FeO (R-3m): theory against experiment

Lattice constant c: calculated: PBEsol 8.172 Å | expt.: 7.559 Å (8 K, diffraction); 7.547 Å (12 K, diffraction); 7.553 Å (10 K, diffraction)
Volume: calculated: PBEsol 9.237 Å³/atom; r²SCANh 9.9 Å³/atom | expt.: 10.07 Å³/atom (8 K, diffraction); 10.05 Å³/atom (10 K, diffraction); 10.04 Å³/atom (12 K, diffraction)
Lattice constant a: calculated: PBEsol 2.799 Å | expt.: 4.31 Å (NaCl type, rhombohedrally distorted); 3.035 Å (12 K, diffraction)